Computed values

At the r2SCAN+D4 level, C8H4N2S2 (P21/c) shows a cell volume per atom of 11.6 A^3/atom. Experimentally, it has a volume of 11.69 Å³/atom (153 K, diffraction). According to PET-OMAD-S (machine-learned potential), CoRh2Se2S2 (Imma) has a cell volume per atom of 16.6 A^3/atom. According to rVV10, CSe2 (Cmce) has a cell volume per atom of 27.9 A^3/atom. According to MACE-MPA-0 (machine-learned potential), Sc2FeGa4Sn2 (I4/mmm) has a cell volume per atom of 19.3 A^3/atom. According to r²SCAN, MnRuP (P-62m) (remark: not the ground state) has a cell volume per atom of 13.4 A^3/atom. At the PET-OMAD-S (machine-learned potential) level, Sc4AsTeSe3 (P-1) (P-1 order with 39% unlike pairs) shows a cell volume per atom of 22.5 A^3/atom. According to PBEsol, La2TbAg (I4/mmm) has a cell volume per atom of 28.8 A^3/atom. At the PBEsol level, Sr2RuAuZn6 (C2/m) shows a cell volume per atom of 21.7 A^3/atom. At the PET-OMat-S (machine-learned potential) level, K3Ag3SbAs (R3m) (pressure: 1.5 GPa) shows a cell volume per atom of 28.7 A^3/atom. At the r²SCAN level, Zr3CP (Cmcm) shows a cell volume per atom of 16.7 A^3/atom. According to SevenNet-0 (machine-learned potential), MnIrCoAl (P4_2/mmc) has a cell volume per atom of 12.9 A^3/atom. According to SevenNet-l3i5 (machine-learned potential), CrMo2C2 (R-3m) has a cell volume per atom of 11.2 A^3/atom. According to MACE-MPA-0 (machine-learned potential), Pd7Ge4 (Imm2) has a cell volume per atom of 15.9 A^3/atom. According to r2SCAN+rVV10, YCo2Ge2 (I4/mmm) has a cell volume per atom of 15.4 A^3/atom. According to r2SCAN+D3(BJ), Si2S3Se (P-1) (P-1 order with 0% unlike pairs) has a cell volume per atom of 25.2 A^3/atom. According to PET-MAD-S 1.6+D3(BJ) (machine-learned potential), BiSb3S2Se2Te2 (Pm) (-1.2% [100] uniaxial strain) has a cell volume per atom of 29.0 A^3/atom. At the LDA level, WMo2Se2Te4 (P3m1) shows a cell volume per atom of 23.1 A^3/atom. At the mBEEF level, InGa3P4 (P3m1) shows a cell volume per atom of 21.8 A^3/atom. According to EAM (force field), Zr2TiCo3Cu6 (Cmcm) (remark: doubtful: it relaxed to a cell whose proportions differ from the given one's by over 8%) has a cell volume per atom of 13.3 A^3/atom. At the PET-MAD-S 1.6 (machine-learned potential) level, B3AlN3Sb (Pm) shows a cell volume per atom of 11.9 A^3/atom. According to PBEsol, YGaBr6 (Fm-3m) has a cell volume per atom of 36.6 A^3/atom. At the PBEsol level, Cs3ScBr6 (Fm-3m) shows a cell volume per atom of 41.9 A^3/atom. At the PET-OMat-S (machine-learned potential) level, SrAg2GeSi (I4mm) shows a cell volume per atom of 21.3 A^3/atom. At the MACE-MPA-0 (machine-learned potential) level, Co8Pt (I4/mmm) (-0.5% [110] uniaxial strain) shows a cell volume per atom of 11.5 A^3/atom. According to rVV10, C12H36Cl12O6S6Tc3 (P-1) has a cell volume per atom of 13.2 A^3/atom. At the PET-MAD-S 1.6 (machine-learned potential) level, RaN2 (C2/c) ((010) in-plane biaxial strain of -1.5%) shows a cell volume per atom of 20.3 A^3/atom. According to PBEsol, Ga2GeN (P6_3/mmc) has a cell volume per atom of 13.8 A^3/atom. According to rVV10, cubic SnTe has a cell volume per atom of 33.7 A^3/atom. When it is measured, the volume is 31.11 Å³/atom (diffraction). According to PBEsol, ZnSnGePAs (P1) has a cell volume per atom of 21.5 A^3/atom. At the r²SCAN level, Sr3SnHf2O9 (P4/mmm) (pressure: 1.5 GPa) shows a cell volume per atom of 13.6 A^3/atom. According to r²SCAN, PdInF6 (P-1) (+2.4% uniaxial strain along [100]) has a cell volume per atom of 13.8 A^3/atom. According to r²SCAN, Rb3KCa2Pb2 (Pm) ((100) in-plane biaxial strain of +1.5%) has a cell volume per atom of 53.0 A^3/atom.